Simulation summary

As measured, BaMn2Sb2 (I4/mmm) has an ordered moment of 3.83 μB (for Mn, at 6 K, by neutron diffraction, on a single crystal).
Q: What does DFT (LDA) give for BaMn2Sb2 (space group I4/mmm, No. 139) (remark: not the ground state)?
A: The DOS near EF (about ±0.2 eV) is 1.082 states/eV per atom, the electron spin polarization in an energy window around EF is -25.30 % and the max. atomic spin moment ms is 3.123 μ_B.

Q: What does HISS give for CaAg2 (space group Imma, No. 74) (+3% equibiaxial strain in (010))?
A: The DOS near EF (about ±0.2 eV) is 0.331 states/eV per atom, the strain energy is 14.02 meV per atom and the average in-plane normal stress (+ tensile, − compressive) is 2.842 GPa.

Task: estimate the DFT-PBEsol result for TaIr2Cu (space group P4/mmm) (on the lattice of TaCo2Cu).
Answer: DOS near EF (about ±0.2 eV) 0.138 states/eV per atom, isotropically averaged Drude plasma energy 4.117 eV, ωp (basal plane) 4.269 eV, intraband plasma energy for polarisation parallel to the c axis 3.796 eV, directionally averaged resistivity–mean free path product 22.88 10⁻¹⁶ Ω m² and basal-plane ρλ 21.54 10⁻¹⁶ Ω m²

Task: estimate the vdW-DF-cx result for SnPtS2Se2 (space group P-3m1, No. 164) (+2% equibiaxial strain in (0001)).
Answer: DOS near EF (about ±0.2 eV) 0.123 states/eV per atom

Task: estimate the TPSS result for TiMo2Al (space group F-43m, No. 216).
Answer: DOS near EF (about ±0.2 eV) 1.068 states/eV per atom and average vF 2.458 10⁵ m/s

Q: What does DFT-HSE06 give for CaMgYZn (space group P4mm, No. 99) (remark: doubtful)?
A: The DOS near EF (about ±0.2 eV) is 0.652 states/eV per atom.

Task: estimate the DFT (LDA) result for Ir4Ni (space group R-3m, No. 166) (biaxially strained by -3% in the (0001) plane, cell otherwise fixed).
Answer: DOS near EF (about ±0.2 eV) 1.104 states/eV per atom

Task: estimate the DFT-HSE06 result for Ti2AgH2 (space group I4/mmm, No. 139) (lattice parameters set to Ti2FeH2 values).
Answer: DOS near EF (about ±0.2 eV) 0.645 states/eV per atom

Task: estimate the vdW-DF3-opt2 result for Hg4SSe3 (space group Pmmm) (remark: doubtful).
Answer: DOS near EF (about ±0.2 eV) 0.454 states/eV per atom

Q: What does rSCAN give for Ta7Pt (space group I4/mmm, No. 139)?
A: The DOS near EF (about ±0.2 eV) is 0.676 states/eV per atom.

Task: estimate the DFT-PBEsol result for Nb2Ag (space group I4/mcm, No. 140) (remark: doubtful: the average over energy may be far from the value at the Fermi level itself, and can even change the other way).
Answer: DOS near EF (about ±0.2 eV) 1.120 states/eV per atom

Task: estimate the DFT-HSE06 result for YPb (space group Cmcm, No. 63).
Answer: DOS near EF (about ±0.2 eV) 0.450 states/eV per atom and average vF 5.590 10⁵ m/s

Q: What does WC give for ZrAlSe (space group P4/nmm, No. 129)?
A: The DOS near EF (about ±0.2 eV) is 0.496 states/eV per atom.

Q: What does N12 give for Al3N2P (space group I-4m2, No. 119) (lattice parameters set to Ga3N2P values)?
A: The DOS near EF (about ±0.2 eV) is 0.047 states/eV per atom.

Q: What does DFT (LDA) give for TiCr3 (space group Immm, No. 71)?
A: The DOS near EF (about ±0.2 eV) is 0.797 states/eV per atom and the average vF is 3.752 10⁵ m/s.

Q: What does AM05 give for PdAuZn (space group Cm, No. 8) (-2.25% equibiaxial strain in (001))?
A: The DOS near EF (about ±0.2 eV) is 0.246 states/eV per atom.

Task: estimate the r²SCAN+SOC result for Hf2Ge (space group I4/mcm, No. 140) (-1% equibiaxial strain in (001)).
Answer: DOS near EF (about ±0.2 eV) 0.354 states/eV per atom, strain energy 3.847 meV per atom and average in-plane normal stress (+ tensile, − compressive) -3.235 GPa

Q: What does DFT (LDA) give for Ta2Nb5 (space group R-3m)?
A: The DOS near EF (about ±0.2 eV) is 1.420 states/eV per atom.

Task: estimate the DFT-PBEsol result for WMoIrPt (space group Pmmm, No. 47).
Answer: DOS near EF (about ±0.2 eV) 0.605 states/eV per atom, average vF 4.873 10⁵ m/s, Voigt–Reuss–Hill shear modulus 193.7 GPa, Young's modulus (Voigt–Reuss–Hill average) 487.4 GPa, isotropically averaged Drude plasma energy 6.241 eV and directionally averaged resistivity–mean free path product 9.055 10⁻¹⁶ Ω m²

Q: What does r²SCAN+D3(BJ) give for La3In2Ga (space group P-3m1)?
A: The DOS near EF (about ±0.2 eV) is 0.482 states/eV per atom.

Q: What does WC give for NbCoPd (space group Imm2)?
A: The DOS near EF (about ±0.2 eV) is 0.724 states/eV per atom and the average vF is 2.934 10⁵ m/s.

Task: estimate the DFT-r2SCAN result for InAl3N2As2 (space group P3m1) (+2.4% shear strain between [1-100] and [11-20]).
Answer: DOS near EF (about ±0.2 eV) 0.052 states/eV per atom, strain energy 1.099 meV per atom and shear component of the stress tensor 0.890 GPa

Task: estimate the DFT-HSE06 result for Y2SiS (space group R-3m).
Answer: DOS near EF (about ±0.2 eV) 0.182 states/eV per atom, average vF 5.579 10⁵ m/s, Voigt–Reuss–Hill shear modulus 46.33 GPa, Young's modulus (Voigt–Reuss–Hill average) 114.7 GPa, single-crystal elastic constant C11 122.4 GPa and single-crystal elastic constant C12 44.57 GPa

Task: estimate the DFT-HSE06 result for TaPtGe (space group P21/m, No. 11) (lattice parameters set to VPtGe values).
Answer: DOS near EF (about ±0.2 eV) 0.269 states/eV per atom

Task: estimate the r²SCAN+SOC result for Mg2ZrPt3 (space group P4/mmm, No. 123) (lattice parameters set to Mg2TaPt3 values).
Answer: DOS near EF (about ±0.2 eV) 0.386 states/eV per atom

Q: What does DFT-PBEsol give for TaH (tantalum monohydride) (space group Cccm, No. 66)?
A: The DOS near EF (about ±0.2 eV) is 0.237 states/eV per atom, the average vF is 6.673 10⁵ m/s, the Voigt–Reuss–Hill shear modulus is 76.59 GPa, the Young's modulus (Voigt–Reuss–Hill average) is 205.8 GPa, the Poisson's ratio from the Hill-averaged bulk and shear moduli is 0.344 and the longitudinal sound velocity vl (polycrystalline) is 4.624 km s⁻¹.

Q: What does BEEF-vdW give for Pd2HgCu3 (space group P4/mmm, No. 123)?
A: The DOS near EF (about ±0.2 eV) is 0.302 states/eV per atom.

Task: estimate the r²SCAN+SOC result for MgTaAu2 (space group I4/mmm).
Answer: DOS near EF (about ±0.2 eV) 0.483 states/eV per atom and average vF 4.995 10⁵ m/s

Q: What does rev-vdW-DF2 give for Pd7In (space group I4/mmm, No. 139) (+2% uniaxial deformation along [100])?
A: The DOS near EF (about ±0.2 eV) is 1.281 states/eV per atom.

Q: What does r²SCAN+SOC give for TaN (tantalum nitride) (space group Pm-3m, No. 221) (lattice parameters set to WN values)?
A: The DOS near EF (about ±0.2 eV) is 0.651 states/eV per atom.

Q: What does DFT (LDA) give for Ta3MoSi2 (space group Cmmm, No. 65)?
A: The DOS near EF (about ±0.2 eV) is 0.629 states/eV per atom.

Q: What does DFT-PBEsol give for LaIrAl6 (space group P4/mmm, No. 123)?
A: The DOS near EF (about ±0.2 eV) is 0.356 states/eV per atom, the Voigt–Reuss–Hill shear modulus is 54.23 GPa, the Young's modulus (Voigt–Reuss–Hill average) is 137.1 GPa, the single-crystal elastic constant C11 is 176.6 GPa, the single-crystal elastic constant C12 is 50.95 GPa and the single-crystal elastic constant C13 is 63.94 GPa.